DFT results

| crystal | space group | system | theory | remark | result | lab value |
|---|---|---|---|---|---|---|
| CaBaTi2O6 | P4mm | - | PBEsol | without LO-TO splitting | ω_max(Γ) 805 cm⁻¹ | - |
| hexagonal Sn6Mn6Sc | P6/mmm | spin polarisation off | PBEsol | - | V/N 16 Å³/atom | - |
| rhombohedral Bi2Nb2BaO11 | R-3m | - | HSE06 | - | calculated electronic band gap 2.2 eV | - |
| cubic NiTiLa2O6 | Fm-3m | - | LDA | - | max. atomic spin moment ms 1.498 μB | NiTiLa2O6 (P21/c): ordered moment = 2.05 μB (for Ni, 1.5 K, neutron powder diffraction) |
| RbAsF6 | R-3 | - | WC | - | calculated electronic band gap 5.8 eV | - |
| Mo2ZrO8 | - | 2D sheet | RPBE | - | ionization potential 8.5 eV | - |
| tetragonal Ca4PBiO | I4mm | - | HSE06@PBE | - | calculated electronic band gap 1.9 eV | - |
| hexagonal ordered NbAs0.5P0.5 | P-6m2 | - | MACE-MPA-0 (machine-learned potential) | - | formation energy -0.8 eV atom⁻¹ | - |
| wurtzite BN | - | (10-10) in-plane biaxial strain of -3%, no out-of-plane cell relaxation | non-SCC DFTB (tight binding) | without LO-TO splitting | ω_max(Γ) 1048 cm⁻¹ | unstrained BN (hexagonal, AA' stacking, P63/mmc): highest zone-centre phonon = 1366 cm⁻¹ (Raman spectroscopy) |
| trigonal Sn2AuPd | P-3m1 | - | LAK | - | V/N 23 Å³/atom | - |
| tetragonal ordered Cd0.5Zn0.5Se | P-4m2 | (001) in-plane biaxial strain of +3%, no out-of-plane cell relaxation | PBEsol | - | calculated lowest direct bandgap 0.606 eV | unstrained Cd0.5Zn0.5Se (alloy, F-43m): band gap = 2.1 eV (experimental value quoted from Adachi's 2009 compilation) |
| orthorhombic Nb2HfPb3O9 | Cmmm | -2.4% equibiaxial strain in (001) | r²SCAN | - | V/N 13 Å³/atom | - |
| tetragonal LaB2C2 | P4/mbm | -1% equibiaxial strain in (001) | PBEsol | - | D(E) averaged from about 0.2 eV below to about 0.2 eV above EF 0.193 states/eV per atom | - |
| trigonal GaIn3Se3S | P3m1 | (0001) in-plane biaxial strain of -4.5%, no out-of-plane cell relaxation | PET-OMat-S+D3(BJ) (machine-learned potential) | - | strain-induced change in total energy 35.82 meV per atom; average in-plane stress (σxx + σyy)/2 (tensile > 0) -5.129 GPa | - |
| CuAu-ordered Ga2AsSb | P-4m2 | -1.2% biaxial strain in the (001) plane | MACE-MPA-0 (machine-learned potential) | - | strain-induced change in total energy 1.647 meV per atom; average in-plane stress (σxx + σyy)/2 (tensile > 0) -0.825 GPa | - |
| tetragonal SbNiO3 | P4mm | - | PW91 | doubtful: it includes the strain energy of another functional's geometry | formation energy -0.9 eV atom⁻¹ | - |